* SrSi2 [P63mc]: SOGGA single-crystal elastic constant C33 107.0 GPa, single-crystal elastic constant C44 42.65 GPa, Poisson's ratio from the Hill-averaged bulk and shear moduli 0.243, aggregate compressional wave velocity V_P 5.822 km/s, polycrystalline shear wave velocity 3.394 km/s, Debye temperature (elastic) 391.5 K; vs lab value: SrSi2 (P4332): Debye temperature 380 K (polycrystal, from elastic constants, quoted from Hashimoto et al.)
* Ru2CoAl3 [P4/mmm]: SevenNet-l3i5 (machine-learned potential) formation enthalpy -0.7 eV atom⁻¹
* zinc-blende AlP, ε_biax = +1.5% in the (111) plane: PBEsol (remark: without LO-TO splitting) highest-frequency Γ mode without LO–TO splitting 427 cm^-1; vs lab value: unstrained AlP (sphalerite, F-43m): zone-centre TO phonon 439 cm⁻¹ (298 K)
* Mg2Zn3SSe4 [R3m, rhombohedral]: HSE06 calculated band-gap energy 2.6 eV
* Ti4TaCo3 [P4/mmm, tetragonal]: r2SCAN density 8.135 g/cm3, mean NN distance 2.594 Å, a 2.995 Å, c-axis lattice parameter 12.50 Å, avg. NN distance at the Ta site (8 neighbors) 2.848 Å
* AlB4N5 [R3m, rhombohedral]: HSE06 calculated minimum vertical band gap 5.530 eV
* HfNbSi2C4 [P3m1, trigonal]: r2SCAN a 3.272 Å, c-axis lattice parameter 10.94 Å, density 6.149 g/cm3, mean NN distance 1.969 Å, shortest bond length from C to its first coordination sphere 1.876 Å, longest C–X distance (X = first-shell neighbor) 2.089 Å
* Nb5Ni [Cmmm, orthorhombic], external pressure of 10 GPa: r²SCAN+rVV10 volume per atom 16 Å3/atom; vs lab value: Nb5Ni (Fd-3m) at ambient pressure: volume 16.44 Å³/atom (diffraction)